Simulation summary

Crystal	Space group	Theory	Volume [Å³/atom]	observed
Nb2Te2Se	C2/m	r2SCAN+rVV10	23.0	-
SnCo2Er2	Immm	r²SCAN	19.4	-
lead titanate	Amm2	r²SCAN	12.6	PbTiO3 (P4mm): volume 12.68 Å³/atom (298 K, diffraction)
CdI2-type hafnium ditelluride	-	rev-vdW-DF2	29.9	-
SbSe	Cmce	r2SCAN+D4	28.1	-
TaZrS4	P2/m	optB86b-vdW	20.6	-
Sr3MgZr4As8O32	Cm	GGA-PBEsol	14.5	-
LaIrSiN	P4/nmm	r²SCAN	16.6	-